DFT results

Ba2CaWO6 [I4/m], -4.5% equibiaxial strain in (110); LDA (remark: doubtful); hole eff. mass (directional harmonic avg.): 2.592 m₀
ordered Ta0.5Nb0.5P [Imm2]; PET-MAD-S 1.6 (machine-learned potential); volume: 15.8 Å³/atom
Ca5OSe4 [I4/mmm]; optB88-vdW; computed lowest direct band-gap energy E_dir: 1.947 eV
Li2AlBZrO6 [R3m]; PBE; volume: 13.4 Å³/atom
Pb2Hf2P3Cl3 [P-6m2]; PBE; lowest q = 0 optical phonon frequency ν_opt (minus sign if imaginary): -52.28 1/cm
Ge2S3Se, sheet; LDA (remark: doubtful: it includes the strain energy of another functional's geometry); heat of formation: -0.26 eV atom⁻¹
ordered Ga0.5Al0.5As0.5Sb0.5 [P3m1], under biaxial strain of +2% in the (0001) plane, other dimensions fixed; PBEsol; ⟨dNN⟩: 2.545 Å; minimum first-shell distance around Al: 2.555 Å; longest Al–X distance (X = first-shell neighbor): 2.689 Å
Pb2SnCd2Te5 [R3m]; PBEsol; volume: 30.1 Å³/atom
LiLaGeP2 [Pmmm]; PBEsol (remark: without LO-TO splitting); highest Γ-point phonon frequency: 376 1/cm
RuCuAl [Fmmm], +2.4% [001] uniaxial strain, lateral dimensions fixed; PBEsol; D(E) averaged from about 0.2 eV below to about 0.2 eV above EF: 0.638 states/eV per atom; strain energy per atom: 5.333 meV atom⁻¹; longitudinal stress in uniaxial tension (+) or compression (−): 5.250 GPa
ordered Mg0.75Zn0.25O [Cmmm]; PBEsol0; computed lowest direct band-gap energy E_dir: 5.967 eV
Rh5B4 [P63/mmc], [11-20] axis strained uniaxially by -2%; MACE-MPA-0 (machine-learned potential); volume: 10.9 Å³/atom [lab value: unstrained Rh5B4 (P63/mmc): volume = 10.72 Å³/atom (diffraction)]
Ti8CN3 [C222]; PBEsol; D(E) averaged from about 0.4 eV below to about 0.4 eV above EF: 0.509 states/eV per atom
MnFe3N [P4/mmm]; PBEsol; D(E) averaged from about 0.2 eV below to about 0.2 eV above EF: 1.124 states/eV per atom; spin polarization around the Fermi energy: -33.37 %; maximum local spin moment: 2.949 μB
B4 MgO, in the unit cell of ZnO; PET-OMAD-S (machine-learned potential); incompressibility: 123 GPa [lab value: unstrained MgO (periclase, Fm-3m): bulk modulus = 163 GPa]
VS2 [P-3m1]; LDA; D(E) averaged from about 0.2 eV below to about 0.2 eV above EF: 0.692 states/eV per atom; average band velocity magnitude at EF: 3.398 10⁵ m/s
MnFe2CoB2 [Cm], -1.6% biaxial strain in the (001) plane; SevenNet-0 (machine-learned potential); volume: 8.7 Å³/atom
Sr2NbSnO6 [P4/mmm]; PBEsol; D(E) averaged from about 0.2 eV below to about 0.2 eV above EF: 0.313 states/eV per atom
HfC [Fm-3m], in the unit cell of TaC; PET-OMAD-S (machine-learned potential); longitudinal acoustic velocity (polycrystalline average): 6.817 km/s; polycrystalline transverse sound velocity: 3.821 km/s; Debye temperature from elastic constants: 570.4 K [lab value: unstrained HfC (Fm-3m): Debye temperature = 553 K (from elastic constants, per gram-atom of alloy)]
K2CuGaH6 [Fm-3m], P = 3 GPa; HSE06; computed band gap: 0.00 eV
rhombohedral MoS2, [11-20] axis strained uniaxially by +0.8%; r²SCAN+rVV10; computed lowest direct band-gap energy E_dir: 1.763 eV
ordered Ga0.4Al0.6P0.8As0.2 [R3m]; GFN1-xTB (tight binding); C44: 32.36 GPa; νH: 0.270; Vickers hardness HV from an empirical formula: 5.547 GPa; longitudinal acoustic velocity (polycrystalline average): 6.054 km/s; polycrystalline transverse sound velocity: 3.399 km/s; Debye temperature from elastic constants: 402.6 K
ZrNb2Mo3N6 [P3m1]; WC; computed band gap: 0.00 eV
B2 MgAg, -1.5% equibiaxial strain in (001); PET-OMAD-S (machine-learned potential) (remark: without LO-TO splitting); highest Γ-point phonon frequency: 216 1/cm
B4PAs2Sb [Pmm2]; PBE0@PBE; computed band gap: 1.97 eV
Sn3SiO8 [Cmmm], +1% biaxial strain in the (100) plane; GLLB-SC; computed lowest direct band-gap energy E_dir: 2.922 eV
In2Ga3Sb3N8 [Pm]; PET-OMAD-S (machine-learned potential); lowest q = 0 optical phonon frequency ν_opt (minus sign if imaginary): 60.36 1/cm
ordered Cs0.5Rb0.5Cl4 [Pc]; PBE; a-axis lattice constant: 9.405 Å; lattice parameter b: 7.578 Å; D_calc: 2.444 g/cm³; ⟨dNN⟩: 2.487 Å; β (conventional cell): 112.1 °; minimum first-shell distance around Cs: 3.497 Å
PbSnSbH [Amm2]; PET-MAD-S 1.6 (machine-learned potential) (remark: doubtful: it includes the strain energy of another functional's geometry); heat of formation: 0.35 eV atom⁻¹
anatase-type SnO2 [I41/amd], +1.2% equibiaxial strain in (001); revPBE+D3(BJ); lowest q = 0 optical phonon frequency ν_opt (minus sign if imaginary): 140.0 1/cm; mean high-frequency relative permittivity: 4.272; n_avg (long-wavelength limit, mean over directions): 2.067 [lab value: unstrained SnO2 (P42/mnm): refractive index = 2 (at 589 nm); unstrained SnO2 (rutile, P42/mnm): electronic permittivity = 4 (directional average)]
ordered Ga0.5Al0.5As0.25Sb0.75 [Pm]; PBEsol; a-axis lattice constant: 7.003 Å; lattice parameter b: 4.253 Å; unit-cell edge length c: 7.365 Å; D_calc: 4.796 g/cm³; ⟨dNN⟩: 2.567 Å; β (conventional cell): 90.03 °
ordered CaSe0.75Te0.25 [Cm]; PBEsol+D3(BJ) (remark: doubtful: it includes the strain energy of another functional's geometry); heat of formation: -1.57 eV atom⁻¹